Within r2SCAN+D4, C10Br8 (space group P2_1/c, #14) (remark: doubtful: it relaxed to a cell whose proportions differ from the given one's by over 8%) is found to have a theoretical band gap of 2.03 eV.
Within HSE06, CrGa12 (space group Im-3, #204) is found to have a theoretical band gap of 0.00 eV.
Within evGW0@r2SCAN, orthorhombic inverse perovskite Ca3SiO (space group Pnma, #62) (at 1.5 GPa) is found to have a theoretical band gap of 0.88 eV. As measured, Ca3SiO (Pnma) at ambient pressure has a band gap of 0.87 eV (powder, diffuse reflectance).
C38H22 (space group P2_1/c, #14) (at 2 GPa) was studied in HSE06+D3(BJ) (remark: doubtful: the cell isn't fully relaxed), where its theoretical band gap equals 1.78 eV.
Within M08-HX, AgLi2LaBi2 (space group P-3m1) (on the lattice of NaLi2LaBi2) is found to have a theoretical band gap of 2.71 eV.
Sc2BiSbSe6 (space group Cm) (+1.5% shear strain between [001] and [010]) was studied in LDA (remark: doubtful: the k-points may have missed a band edge, or a crossing of bands), where its theoretical band gap equals 0.99 eV.
Sn3S4Te2 (space group P3m1) (on the lattice of Zr3S4Te2) was studied in LDA, where its theoretical band gap equals 0.00 eV.
Within revTPSS, MoNbC2 (space group P-6m2, #187) (at 5 GPa) is found to have a theoretical band gap of 0.00 eV.
Within HSE06, Ge3Si3C8 (space group R3m, #160) is found to have a theoretical band gap of 1.48 eV.
tetragonal zircon BiVO4 (space group I41/amd) (+1.5% uniaxial strain along [001]) was studied in HSE06, where its theoretical band gap equals 3.83 eV.
CoNiAgCu (space group Pmm2, #25) (-0.5% [001] uniaxial strain) was studied in PBEsol+DMFT, where its theoretical band gap equals 0.00 eV.
Within r²SCAN, CdSiSbAs (space group I2_12_12_1, #24) is found to have a theoretical band gap of 0.48 eV.
Within LDA, SeO2 (space group P212121) is found to have a theoretical band gap of 3.44 eV.
Within HISS, Co3Pt3Cu (space group Cm, #8) is found to have a theoretical band gap of 0.00 eV.
Within PBEsol+SOC, HfMnPt2 (space group P4/mmm, #123) is found to have a theoretical band gap of 0.00 eV.
Mg4SnSiO8 (space group P3m1, #156) was studied in HSE03, where its theoretical band gap equals 4.51 eV.
Within LDA (VWN), YCr2Si2 (space group I4/mmm, #139) (+2% biaxial strain parallel to (001)) is found to have a theoretical band gap of 0.00 eV.
Within LDA, Sr2GaP2O8F2 (space group P2_1/c, #14) (+0.75% biaxial strain parallel to (001)) is found to have a theoretical band gap of 0.00 eV.
Within r2SCAN-L, Cu3P (space group Pm-3m, #221) is found to have a theoretical band gap of 0.66 eV.
Within PBEsol+DMFT, Cr4Fe (space group I4/m, #87) is found to have a theoretical band gap of 0.00 eV.
Pt2FeNi2Si2 (space group C2/m, #12) (ferromagnetic alignment) was studied in LDA, where its theoretical band gap equals 0.00 eV.
Within r2SCAN0+SOC, NaK3ZrSe2S2 (space group Cmm2, #35) is found to have a theoretical band gap of 4.34 eV.
HfSe2 (space group Pnma, #62) was studied in HSE06, where its theoretical band gap equals 0.81 eV. As measured, HfSe2 (P-3m1) has a band gap of 1.13 eV.
Within vdW-DF2, Mg2Pb3GeSn2Se8 (space group C2/m, #12) is found to have a theoretical band gap of 0.19 eV.